First-principles data

With DFT (PBE), we obtain for TiMo3 (Cmmm) a volume per atom of 16 Å³ per atom.
With r2SCAN meta-GGA, we obtain for barium hexaboride (Pm3̄m) (remark: doubtful: the gap is so narrow that the bands may be crossed or inverted) a calculated smallest direct gap of 0.015 eV.
Calculations on BiSbTe3 (C2/m) with PBE+D3(BJ) yield a ΔHf of -0.2 eV per atom.
Calculations on MnP-type FeP (Pnma) (-1.5% biaxial strain in the (001) plane) with PET-OMat-S (machine-learned potential) yield a volume per atom of 11 Å³ per atom. Experiment gives unstrained FeP (Pnma) a volume of 11.80 Å³/atom (diffraction).
Calculations on AlO₆V₃ (Pm) with DFT (PBEsol) yield a density of 4.608 g cm⁻³, an average nearest-neighbour interatomic distance of 1.913 Å, an a-axis lattice constant of 5.494 Å, a lattice parameter b of 3.077 Å, a c lattice constant of 6.163 Å and a β (conventional cell) of 107.5 deg.
Calculations on PbSi₁₁ (P3m1) with DFT (PBEsol) yield a Hill-averaged shear modulus GH of 41.56 GPa, an E_Hill of 106.9 GPa, a C11 of 142.3 GPa, a C12 of 54.10 GPa, a C13 of 49.77 GPa and a C33 of 157.7 GPa.
With PET-OMat-S (machine-learned potential), we obtain for SSeZn₂ (P3m1) (uniaxially strained by -2% along [112̄0]) an elastic strain energy of 2.254 meV per atom and an axial stress under uniaxial loading (tensile positive) of -1.667 GPa.
Calculations on CMo₂N₃Ti₂ (P3m1) with optB88-vdW (remark: doubtful) yield an electronic DOS in a window of about ±0.2 eV centered on the Fermi energy of 0.612 states/eV per atom, a spin polarisation near the Fermi level of -12.45 % and a maximum atom-resolved spin moment of 0.493 μ_B.
Calculations on CGe₅Pb₂Si₄ (P3m1) with r2SCAN meta-GGA yield a ΔHf of 0.5 eV per atom.
Calculations on PbSi2N4 (Cc) with PET-OMAD-S (machine-learned potential) yield a bulk modulus K of 191 GPa.
With DFT (PBEsol), we obtain for Cu (Fm-3m) a volume per atom of 11 Å³ per atom. Experiment gives Cu (Fm-3m) a volume of 11.49 Å³/atom (180 K, diffraction).
With DFT (PBEsol), we obtain for a sheet of SnGeO4 (-1.6% uniaxial strain along a shortest lattice vector) an elastic strain energy of 3.167 meV per atom and a uniaxial stress (tension positive) of -2.302 N/m.